Simulation summary

Calculations on RhLaSbO6 [P312] with r2SCAN yield an average volume per atom of 13.8 Å³/atom.
With r2SCAN, we obtain for Ga5Sr [P6/mmm] an average volume per atom of 21.0 Å³/atom.
With r2SCANh, we obtain for kyawthuite (bismuth antimonate) [C2/c] an average volume per atom of 13.0 Å³/atom. Experiment gives it a volume of 12.86 Å³/atom (293 K, diffraction).
Calculations on YCu2ScTe4 [P3m1] with r2SCAN+rVV10 yield an average volume per atom of 26.6 Å³/atom.
With HSE06, we obtain for ZnAl2Se2S2 [C2] an average volume per atom of 22.7 Å³/atom.
Calculations on SnSi [F-43m] with r2SCAN yield an average volume per atom of 27.2 Å³/atom.
With r2SCAN+rVV10, we obtain for copper antimony ditelluride [Pnma] an average volume per atom of 28.6 Å³/atom.
Calculations on Pd5TiSi [P4/mmm] with r2SCAN yield an average volume per atom of 14.9 Å³/atom.
With r2SCAN, we obtain for CaP2 [I4122] an average volume per atom of 28.4 Å³/atom.
With r2SCAN, we obtain for RuNi2Ca4C5 [C2] an average volume per atom of 16.1 Å³/atom.
Calculations on Al2ZnW [I-4m2] with r2SCAN yield an average volume per atom of 14.5 Å³/atom.
Calculations on HgAg2GeTeS3 [P1] with r2SCANh yield an average volume per atom of 25.1 Å³/atom.
Calculations on GaCo3Fe2 [P-3m1] with r2SCAN yield an average volume per atom of 11.4 Å³/atom.
With r2SCAN, we obtain for strontium nickel molybdate [I4/m] an average volume per atom of 12.1 Å³/atom. When it is measured, the volume is 12.16 Å³/atom (diffraction).
Calculations on B19 MoRh [Pmma] with r2SCAN yield an average volume per atom of 14.5 Å³/atom.
Calculations on Y3Bi2Te [Immm] with r2SCAN+rVV10 yield an average volume per atom of 30.5 Å³/atom.
Calculations on Sn2Sc2Sr2O [I4/mmm] with r2SCAN+rVV10 yield an average volume per atom of 24.9 Å³/atom.
Calculations on dolomite (calcium magnesium dicarbonate) with r2SCAN yield an average volume per atom of 10.6 Å³/atom. Experiment gives it a volume of 10.69 Å³/atom (diffraction).
With r2SCAN+rVV10, we obtain for In2CuSc [I4/mmm] an average volume per atom of 19.1 Å³/atom.
Calculations on CrGeSbO6 [P42nm] with r2SCAN+U yield an average volume per atom of 10.3 Å³/atom.
Calculations on SnTiSb [Fddd] with r2SCAN yield an average volume per atom of 21.8 Å³/atom. Experiment gives SnTiSb (Fddd) a volume of 21.56 Å³/atom (diffraction).
Calculations on CuLiO [I4/mmm] with r2SCAN+U yield an average volume per atom of 11.3 Å³/atom. Experiment gives it a volume of 11.50 Å³/atom (diffraction).
With PBEsol, we obtain for AuPd2Ti2 [Cmcm] an average volume per atom of 15.5 Å³/atom.
Calculations on nickel(II) metaphosphate [C2/c] with r2SCAN+U yield an average volume per atom of 11.6 Å³/atom.